Task: estimate the Boltzmann equation in r2SCAN+rVV10 result for Zn₂InPSe₂ (No. 160) (temperature: 300).
Answer: average lattice thermal conductivity at 300 K (r2SCAN+rVV10) 13.3 W/mK, minimum over directions of the lattice thermal conductivity κl at 300 K from r2SCAN Boltzmann transport 12.22 W/mK, max/min LTC anisotropy at 300 K (DFT-r2SCAN + BTE) 1.13, average phonon linewidth-to-frequency ratio at 300 K from the Boltzmann transport equation with r2SCAN 0.89 % and fractional contribution of intermode tunnelling to κph at T = 300 K from the phonon Boltzmann equation in r2SCAN 0.45 %

Q: What does r²SCAN give for AlSCl (P213)?
A: The average volume per atom is 25.5 A^3/atom.

Task: estimate the r2SCAN, for the best-conducting or the mean polarisation result for BaY₃Te₄ (No. 166) (remark: above a zero of ε1 at 1.91 eV that is too damped to count).
Answer: lowest plasmon energy (best-conducting or mean polarization) 14.29 eV

Task: estimate the r2SCANh result for InGa2Ta3N8 (P4332) (no spin).
Answer: calculated direct band gap 1.43 eV and density ρ 9.11 g/cm³

Q: What does r2SCAN+rVV10 give for CdIn (No. 166)?
A: The net spin moment is 0.00 μB per atom.

In the lab, Sc2W3O12 (Pbcn) shows a volume of 17.89 Å³/atom (diffraction).
Q: What does r²SCAN give for scandium tungstate (No. 198)?
A: The average volume per atom is 19.5 A^3/atom.

Task: estimate the r²SCAN result for Ac₃Os (No. 12).
Answer: density ρ 8.68 g/cm³, energy relative to competing phases -5 meV atom⁻¹, cohesive energy per atom 4.75 eV per atom and total DOS at the Fermi energy 0.97 per eV per atom

In experiments on SnS2 (P-3m1), the ionisation energy is 6.44 eV (single crystal, 300 K, slight surface contamination, possible band bending, XPS).
Task: estimate the r2SCAN+rVV10 result for the (111) surface of SnS2 (Fd-3m).
Answer: ionization potential (IP) 6.01 eV

As measured, InN (P63mc) has a formation enthalpy of -4.8 kcal/mol (298 K).
Q: What does r²SCAN give for zinc-blende indium mononitride?
A: The formation energy from the elements is -0.09 eV per atom.

Task: estimate the r2SCAN+rVV10 result for Cs₂TlP₇ (No. 8).
Answer: formation energy from the elements -0.35 eV per atom

Q: What does r²SCAN give for manganese(II) carbodiimide (No. 166)?
A: The shear modulus of elasticity is 32 GPa and the Young's modulus is 88 GPa.

Q: What does r²SCAN give for SrNi3As3 (Pm-3n)?
A: The formation energy from the elements is -0.49 eV per atom.

Q: What does r2SCAN+U give for Rh2MoO6 (P42/mnm)?
A: The calculated energy band gap is 0.00 eV.

Q: What does HSE give for La₂(SeO₃)₂(SeO₄) (No. 15) (temperature: 300)?
A: The HSE06 κph(300 K) along the crystallographic c axis from the Peierls–Boltzmann equation is 0.78 W/mK.

Task: estimate the r²SCAN result for MgOs₂O₆ (No. 136).
Answer: formation energy from the elements -1.58 eV per atom

Q: What does r²SCAN give for LaInN₂ (No. 122)?
A: The calculated energy band gap is 1.49 eV.